DFT results

formula, space group, case, theory, result, measured
Mg3VO4, Cmmm, -, DFT-HSE06, high-frequency dielectric constant ε_∞ 3.46; refractive index 1.86; birefringence Δn 0.082; sub-bandgap reflectance 0.090; clamped-ion polarisability 8.18 Å³ per formula unit, -
PbFe3(PO4)(SO4)(OH)6, R3m, -, r²SCAN+U, atomic volume 10.0 A^3/atom, volume 9.90 Å³/atom (diffraction)
AsS2, C2, -, r²SCAN+rVV10 and r²SCAN, frequency of the strongest Raman-active phonon 161 cm^-1; % of total integrated Raman intensity in the dominant peak 21; differential Raman cross section per unit volume of the strongest line 3900 ×10⁻⁹ per cm per sr; total Raman scattering efficiency 19000 ×10⁻⁹ per cm per sr; average ion-clamped dielectric constant 7.21, -
P2TeO7, P-1, 300 K, r²SCAN+rVV10, median free path of the heat carriers 8.8 nm; median v_g (heat carriers) 2.4 km/s; median heat-carrier lifetime 3.6 ps, -
Li4ZnN6H12, C2221, -, DFT-r2SCAN, "maximum thickness-shear electromechanical coupling coefficient k² 0.0 %; largest thin-film piezoelectric coefficient e_31,f 0.03 C m⁻²; maximum thin-film energy harvesting figure of merit 0.02 GPa", -
perovskite calcium metaplumbate, -, p-type conduction, HSE06 with spin–orbit coupling, absolute Seebeck coefficient S(T = 900 K) at doping level N = 1e+18 cm⁻³ 783 μV/K; absolute Seebeck coefficient S(T = 900 K) at doping level N = 1e+19 cm⁻³ 584 μV/K; absolute Seebeck coefficient S(T = 900 K) at doping level N = 1e+20 cm⁻³ 387 μV/K; absolute Seebeck coefficient S(T = 900 K) at doping level N = 1e+21 cm⁻³ 196 μV/K, -
MoPr2C2, P42/mnm, -, DFT-r2SCAN, ħω_p 2.1 eV; rms Fermi velocity √⟨v_F²⟩ 0.24 ×10⁶ m/s; spin-summed Fermi-level DOS 0.53 per eV per atom; λ_ep 0.50; transport e-ph coupling strength (λ_tr) 0.53; median phonon energy weighted by α_tr²F(ω)/ω 25 meV, -
AlYC, Cmcm, -, DFT-r2SCAN, ħω_p 2.8 eV; rms Fermi velocity √⟨v_F²⟩ 0.63 ×10⁶ m/s; spin-summed Fermi-level DOS 0.12 per eV per atom; λ_ep 0.18; transport e-ph coupling strength (λ_tr) 0.18; median phonon energy weighted by α_tr²F(ω)/ω 33 meV, -
CrBi2O6, Aea2, -, DFT-r2SCAN, Bi RMS displacement per axis at 298 K 0.100 Å; Cr RMS displacement per axis at 298 K 0.096 Å; O RMS displacement per axis at 298 K 0.129 Å, -
Sr2CoSe3O9, P-1, -, r²SCAN+U, first-neighbor distance r(Se–O) 1.68 Å; first-neighbor distance r(Co–O) 2.05 Å; first-neighbor distance r(Sr–O) 2.51 Å, -
CuLaBaSe3, Cmcm, n-type carriers, r²SCAN with spin–orbit coupling, absolute Seebeck coefficient S(T = 900 K) at doping level N = 1e+18 cm⁻³ -586 μV/K; absolute Seebeck coefficient S(T = 900 K) at doping level N = 1e+19 cm⁻³ -388 μV/K; absolute Seebeck coefficient S(T = 900 K) at doping level N = 1e+20 cm⁻³ -199 μV/K; absolute Seebeck coefficient S(T = 900 K) at doping level N = 1e+21 cm⁻³ -59 μV/K, -
strontium yttrium oxide (SrY2O4), Fd-3m, -, DFT-r2SCAN, enthalpy of formation -3.60 eV/atom, -